Computed values

Within MACE-MPA-0 (machine-learned potential), ZnSiN2 (P3m1) is found to have a bulk modulus of 165 GPa.
Within GGA-PBE, AlGa3Sb4 (No. 215) (remark: doubtful: the smearing may have much effect on the result) is found to have a bulk modulus of 39 GPa.
Within PET-OMAD-S+D3(BJ) (machine-learned potential), Mo3S4Se2 (No. 8) is found to have a bulk modulus of 78 GPa.
In the lab, CdS (wurtzite, P63mc) shows a bulk modulus of 62 GPa (298 K). zinc-blende cadmium(II) sulfide was studied in PBEsol+D3(BJ), where its bulk modulus equals 67 GPa.
Within LDA, BiSbSTe2 (No. 160) is found to have a bulk modulus of 48 GPa.
Within MACE-MPA-0 (machine-learned potential), Ti3Co2NiSi3 (No. 38) is found to have a bulk modulus of 184 GPa.
Ga4BiSb3 (I4mm) was studied in GGA-PBE, where its bulk modulus equals 27 GPa.
In3P2Sb (C222) was studied in GGA-PBE, where its bulk modulus equals 50 GPa.
Experimentally, Au (Fm-3m) has a bulk modulus of 169 GPa (298 K). gold (No. 225) was studied in GGA-PBEsol, where its bulk modulus equals 174 GPa.
ScIn3N4 (Pm-3m) was studied in MS2, where its bulk modulus equals 185 GPa.
Within GGA-PBE, Sc2CN (P4/mmm) is found to have a bulk modulus of 173 GPa.
SnGeSeTe (No. 6) was studied in rVV10, where its bulk modulus equals 26 GPa.
Within LDA, In2AlGaP2As2 (Fmm2) is found to have a bulk modulus of 73 GPa.
Ge4TeS3 (No. 221) was studied in GGA-PBEsol, where its bulk modulus equals 67 GPa.
Within r²SCAN, In3GaSb4 (No. 215) is found to have a bulk modulus of 42 GPa.
Within GGA-PBE, CdSnS3 (No. 148) is found to have a bulk modulus of 60 GPa.
Within EAM (force field), NiCuAl (P3m1) (remark: doubtful: it relaxed to a cell whose proportions differ from the given one's by over 8%) is found to have a bulk modulus of 67 GPa.
Within GGA-PBE, Co4SiGe3 (No. 146) is found to have a bulk modulus of 168 GPa.
As measured, MgTiO3 (R-3) has a bulk modulus of 161 GPa (single crystal, high-pressure single-crystal X-ray diffraction). MgTiO3 (C2/m) was studied in MACE-MPA-0 (machine-learned potential), where its bulk modulus equals 149 GPa.
Within PET-MAD-S 1.6+D3(BJ) (machine-learned potential), Sb4S3Se3 (No. 11) is found to have a bulk modulus of 24 GPa.
B4N3P (No. 8) was studied in GGA-PBEsol, where its bulk modulus equals 170 GPa.
Sn7Ge3Si2 (No. 156) was studied in GFN1-xTB (tight binding), where its bulk modulus equals 57 GPa.
Ag2Mg3Zn (No. 194) was studied in GGA-PBEsol, where its bulk modulus equals 53 GPa.
Within LDA, LaSc (No. 123) is found to have a bulk modulus of 41 GPa.
Within MEAM (force field), MnFe2Co2 (No. 71) is found to have a bulk modulus of 184 GPa.
When Ag (Fm-3m) is measured, the bulk modulus is 104 GPa (single crystal, 300 K, ultrasonic pulse-echo). Within GGA-PBE, face-centered cubic elemental silver is found to have a bulk modulus of 94 GPa.
Within GGA-PBE, In5GaP5Sb (P3m1) is found to have a bulk modulus of 55 GPa.
Hf2SSe2Te (P3m1) was studied in rev-vdW-DF2, where its bulk modulus equals 33 GPa.
Within PET-MAD-S 1.6 (machine-learned potential), NbSiC2 (No. 186) is found to have a bulk modulus of 200 GPa.
AlGaPAs (No. 6) was studied in GFN1-xTB (tight binding), where its bulk modulus equals 64 GPa.
Within GGA-PBE, FeCoB2 (No. 38) is found to have a bulk modulus of 301 GPa.
Cd4TeS3 (No. 215) was studied in Stillinger-Weber (force field), where its bulk modulus equals 56 GPa.